Computed values

[PBE0@PBE] Mo2SeS3 (Cm), 2D form, 1L: theoretical band gap = 2.95 eV; vs experimental value: Mo2SeS3 (alloy, P63/mmc): optical gap 1.79 eV (1 layer, photoluminescence)
[HSE06@PBE] rh-In2O3, (0001) slab, slab thickness = 4.9 Å: theoretical band gap = 2.60 eV; vs experimental value: bulk In2O3 (corundum type, R-3c): band gap 3.0 eV (approximate)
[hybrid DFT (HSE06)] Hg3SeTe2 (P3m1), (11-20) surface, 4.5 Å film: theoretical band gap = 1.92 eV
[DFT-PBE] InSbSeTe2 (R3m), 2D form, N = 2 layers (remark: doubtful: the gap is so narrow that the bands may be crossed or inverted): theoretical band gap = 0.13 eV